When BaCdSiSe4 [I222] is calculated with r²SCAN+rVV10, the net spin moment is 0.00 Bohr magnetons per atom.

We ran r²SCAN+rVV10 on Ge1 Sb1 Sn1 Te1 [R-3m, no. 166] and found that its V/N is 28.6 Å³/atom.

When Ni2 Ru1 Ta1 [Cmcm, no. 63] is calculated with DFT-PBEsol, the modulus of rigidity (G) is 119 GPa and the Young's modulus of elasticity is 310 GPa.

We ran DFT (r2SCAN) on SrRuO3 (monostrontium ruthenate) [P321, no. 150] and found that its crystal density is 5.55 g/cm3, its energy relative to the most stable decomposition products is 53 meV atom⁻¹ and its cohesive energy is 5.32 eV/atom. Experimentally, SrRuO3 (orthorhombic, Pnma) has a density of 6.484 g/cm³.

When In1 Nb4 Se4 Te4 [R3m, no. 160] is calculated with r²SCAN+rVV10, the calculated electronic band gap is 0.44 eV.

When HfW2O8 (hafnium tungstate) [P213, no. 198] is calculated with DFT-PBEsol, the formation energy from the elements is -2.52 eV/atom.

We ran r²SCAN+U on Ni2 O16 Zr7 [I41/amd, no. 141] and found that its crystal density is 6.22 g/cm3 and its energy relative to the most stable decomposition products is 164 meV atom⁻¹.

When βII-dilithium manganese silicate is calculated with r²SCAN+U, the formation energy from the elements is -2.63 eV/atom.

When YO (yttrium(II) oxide) [R-3m, no. 166] is calculated with DFT (r2SCAN), the modulus of rigidity (G) is 52 GPa and the Young's modulus of elasticity is 136 GPa.

We ran DFT (r2SCAN) on BeIn2O4 [Pnma] and found that its crystal density is 6.09 g/cm3, its energy relative to the most stable decomposition products is 53 meV atom⁻¹ and its cohesive energy is 4.97 eV/atom.

We ran DFT-PBEsol on Sc2NiRu2Si [Cmcm] and found that its modulus of rigidity (G) is 68 GPa and its Young's modulus of elasticity is 182 GPa.

When wurtzite beryllium telluride (carriers: holes) is calculated with PBEsol, with HSE06's band energies, the μ_p along the axis of maximum hole mobility, from full matrix elements is 1000 cm²/(V s), the ab-plane hole mobility μ_h for tetragonal, trigonal or hexagonal symmetry is 1000 cm²/(V s), the c-axis hole mobility (tetragonal, trigonal or hexagonal crystal) is 390 cm²/(V s), the product of the hole mobility and the 3/2 power of the relative DOS effective mass is 180 cm²/(V s), the hole momentum relaxation time is 180 fs and the magnitude of the thermoelectric power α for hole doping of 10¹⁸ cm⁻³ within that model is 320 μV K⁻¹.

We ran r²SCAN+rVV10 on B1 Mo1 Sb1 Ta2 [Cmcm, no. 63] and found that its formation energy from the elements is -0.26 eV/atom.

When a (041)-oriented surface of Ni2 Si3 Y3 [Cmcm, no. 63] (no spin) is calculated with DFT (r2SCAN), the work function is 3.08 eV.

We ran hybrid DFT (HSE06) on Al1 Pt1 Ru1 Sb1 Ta2 [R3m, no. 160] and found that its calculated electronic band gap is 1.24 eV.

When a (100)-oriented surface of As1 S3 Sc3 [I4132, no. 214] is calculated with DFT (r2SCAN), the valence band maximum below the vacuum level is 5.08 eV.

When Bi2 Ca1 Te4 [R-3m, no. 166] (no spin) is calculated with r²SCAN+rVV10, the V/N is 34.5 Å³/atom.

We ran DFT (r2SCAN) on a (310)-oriented surface of As2 O5 Si1 [Cmc21, no. 36] and found that its surface energy per unit area is 0.04 J/m2.

When Hf1 N4 Ti3 [Cmmm, no. 65] is calculated with DFT (r2SCAN), the formation energy from the elements is -1.91 eV/atom.

When I7 Rb3 Zr2 [C2/c, no. 15] is calculated with r²SCAN+rVV10, the compression modulus is 16 GPa.

We ran r²SCAN+rVV10 on Bi3 S6 Sb1 [R-3m, no. 166] and found that its compression modulus is 36 GPa.

We ran DFT (r2SCAN) on a (21-30)-oriented surface of Co5 Ni1 [P-62m, no. 189] and found that its surface energy per unit area is 2.54 J/m2.

We ran DFT (r2SCAN) on a (211)-oriented surface of Ga5 In7 Sn3 Zr5 [I4/m, no. 87] and found that its surface energy per unit area is 0.84 J/m2.

When Na2O2 (disodium peroxide) [P-62m, no. 189] is calculated with DFT-PBEsol, the V/N is 12.3 Å³/atom. Experimentally, it has a volume of 12.48 Å³/atom (diffraction).